DFT results

| Crystal | Symmetry | System | Method | Volume per atom [A^3/atom] | measured |
|---|---|---|---|---|---|
| tetragonal Ti2NbZn3 | P4/mmm | - | r2SCAN meta-GGA | 15 | - |
| orthorhombic sodium hydrogen sulfide | Cmcm | - | HSE06 hybrid DFT | 17 | - |
| monoclinic ordered In0.2Ga0.8Sb0.4P0.6 | Cm | - | HSEsol | 24 | - |
| orthorhombic CaLaRhCo | Amm2 | - | DFT (PBEsol) | 23 | - |
| tetragonal Li2CdSnS4 | I-42m | -1.5% isotropic strain within the (001) plane | PBEsol+D3(BJ) | 21 | unstrained Li2CdSnS4 (Pmn21): volume = 22.48 Å³/atom (296 K, diffraction) |
| tetragonal germanium(II) oxide | P4/nmm | - | optB88-vdW | 15 | - |
| tetragonal KAg2SbSe4 | I-42m | - | BEEF-vdW | 31 | - |
| tetragonal Cu3AlS4 | I-42m | - | DFT (PBEsol) | 18 | - |
| tetragonal HfGaAl2 | P4/mmm | - | optB88-vdW | 17 | - |
| tetragonal Au2Cu2SnSb | I4mm | -1% isotropic strain within the (001) plane | DFT (PBEsol) | 18 | - |
| K2AgSb | Cmcm | - | rev-vdW-DF2 | 34 | K2AgSb (C2221): volume = 33.97 Å³/atom (diffraction) |
| orthorhombic Sc3GeSe2 | Immm | +1.5% strain applied along the [100] axis | DFT (PBEsol) | 20 | - |